DFT results

CuInBr4 in P3m1 | r2SCAN+D4 | mean density of states in a window of roughly ±0.2 eV centred on E_F: 0.937 states/eV per atom | spin polarization around the Fermi energy: -44.08 % | largest single-site spin moment (m_max): 0.375 μ_B
ZrIr4Hg in F-43m | r2SCAN | computed electronic band gap: 0.0 eV
MoRu3 in P63/mmc, +1.5% biaxial strain in the (0001) plane | SevenNet-l3i5 (machine-learned potential) | strain energy: 7.926 meV/atom | ⟨σ_∥⟩ (tension positive): 5.603 GPa
B2 TiCu in Pm-3m, started as CsCl type | PBEsol | average band velocity magnitude at E_F: 1.915 10⁵ m/s | largest single-site spin moment (m_max): 0.000 μ_B
ferroelectric NaNO2 | PBE+D3 | electron band mass: 2.99 m0
Ge2InSbTe5 in P3m1, [1-100] axis strained uniaxially by +1.5% | rev-vdW-DF2 | strain energy: 0.932 meV/atom | uniaxial stress (tension positive): 0.701 GPa
2H-SnS2 in P-3m1, P = 1.5 GPa | PBE+D3(BJ) | computed electronic band gap: 1.1 eV [experiment: SnS2 (2H polytype, hexagonal layered, P-3m1) at ambient pressure: band gap 2.25 eV (single crystal, 300 K, FTIR optical absorption)]
ordered TiPtGe0.6Si0.4 in R3m, +2.4% biaxial strain parallel to (0001) | PBEsol | relative change in the (0001) interplanar spacing: -1.751 %